Simulation summary

1. Bi1 Sb1 Te3 (space group P21/m), 2D form, N = 2 layers: PBEsol+D3(BJ) conduction band minimum below the vacuum level 4.22 eV
2. Al4 Ge1 S10 Si1 (space group Pmn21), neutral native S interstitial, periodic cell with 32 atoms: HSE06 calculated largest spacing between adjacent energy levels near the Fermi level 2.266 eV, calculated highest occupied to lowest unoccupied eigenvalue gap 2.266 eV
3. theta-Al2O3, (100) surface, film 11.6 angstroms in thickness: rev-vdW-DF2 E_vac − E_VBM 7.12 eV
4. Ca2AgSi (calcium silver silicide) (space group Amm2): PBE (remark: without LO-TO splitting) top zone-centre optical mode 240 cm⁻¹
5. NaCl-type ZnTe: PET-MAD-S 1.6 (machine-learned potential) speed of sound (longitudinal, polycrystalline) 3.791 km s⁻¹, isotropic aggregate VS 2.159 km s⁻¹, Debye temperature (elastic) 249.3 K; vs expt.: ZnTe (F-43m): longitudinal speed of sound 3.8 km/s (298 K); ZnTe (zincblende, F-43m): Debye temperature 223 K (from elastic constants, low-temperature limit)
6. wurtzite GaAs, (10-10) surface, film 10.3 angstroms in thickness: PBEsol E_vac − E_VBM 4.87 eV; vs expt.: GaAs (F-43m): ionisation energy 5.5 eV (sum of gap and electron affinity)
7. WMoN2 (tungsten molybdenum nitride) (space group P3m1): PBE a 5.738 Å, unit-cell edge length c 5.728 Å
8. Ge5Si (space group Cm), neutral Ge vacancy (next to 3 Ge and 1 Si), 30-atom cell, Si-rich: PET-MAD-S 1.6 (machine-learned potential) formation energy 2.91 eV
9. Mg2SnS3 (magnesium tin sulfide) (space group P-3m1), Br incorporated on the S sublattice (next to 3 Mg and 3 Sn), 1/27 substitution: r2SCAN maximum atom-resolved spin moment 0.071 μ_B
10. HfSiC2 (space group Cmc21), neutral O interstitial, under +1.5% of biaxial strain in the (10-10) plane (on the ordered crystal's own axes), 32-atom cell, from the pure elements: r2SCAN+D3(BJ) (remark: doubtful: it includes the strain energy of another functional's geometry) formation energy -2.13 eV
11. BaHgO2 (barium mercury oxide) (space group R-3m): SevenNet-l3i5 (machine-learned potential) atomic volume 25.2 Å³/atom; vs expt.: BaHgO2 (P6322): volume 20.59 Å³/atom (diffraction)
12. Ge1 O4 Si1 (space group C2221): PBE a 7.173 Å, b lattice parameter 7.180 Å, unit-cell edge length c 7.110 Å
13. rosiaite (PbSb2O6): CHGNet 0.3.0 (machine-learned potential) atomic volume 15.2 Å³/atom; vs expt.: volume 14.49 Å³/atom (diffraction)
14. monoclinic InSe (space group C2/m): HSE06@PBE calculated Eg (direct) 1.672 eV; vs expt.: InSe (rhombohedral, R3m): smallest direct gap 1.35 eV
15. Al4TeSSe2 (space group P3m1): PBE+D3(BJ) formation energy from the elements -0.59 eV per atom
16. MgTa2O6 (magnesium tantalum oxide) (space group Pmn21), neutral vacant Mg site, periodic cell with 36 atoms: r2SCAN total spin magnetic moment of the cell 2 μ_B, maximum atom-resolved spin moment 0.313 μ_B
17. MgZnO2 (magnesium zinc oxide) (space group P3m1), (11-20) surface, film 8.2 angstroms in thickness: LDA conduction band minimum below the vacuum level 4.09 eV
18. Sc3AlN4 (scandium aluminum nitride) (space group C2/m): optB88-vdW calculated largest spacing between adjacent energy levels near the Fermi level 0.388 eV, calculated highest occupied to lowest unoccupied eigenvalue gap 0.388 eV
19. Li2GaAlO4 (lithium gallium aluminum oxide) (space group C2/m), (010) surface, film 7.1 angstroms in thickness: PBE+D3(BJ) (remark: doubtful: it includes the strain energy of another functional's geometry) E_surf 2.17 J/m²
20. Cd2SSe (space group P3m1), Cl substituting for S, 25% Cl: PBEsol a 4.279 Å, unit-cell edge length c 6.929 Å, average bond length at the dopant site (4 nearest neighbors) 2.755 Å, relative change in mean atomic volume 3.727 %
21. Ge1 Sb2 Se1 Te3, 2D form: WC (remark: doubtful) conduction band minimum below the vacuum level 4.69 eV
22. HfGa2-type TiAl2, (001) surface, film 6.0 angstroms in thickness: PBE (remark: doubtful: it includes the strain energy of another functional's geometry) E_surf 1.59 J/m²
23. Zn3SSe2 (space group P63mc), neutral S-on-Se antisite (site 1 of 2), 36-atom cell, from the pure elements: PBE+D3(BJ) formation energy -0.51 eV
24. Hg1 N2 Si1 (space group P3m1), (11-20) surface, film 9.4 angstroms in thickness: LDA (remark: doubtful: the cells may differ in a second way, such as a distortion that only some of them made, so their differences needn't come from the stated change) E_vac − E_VBM 5.00 eV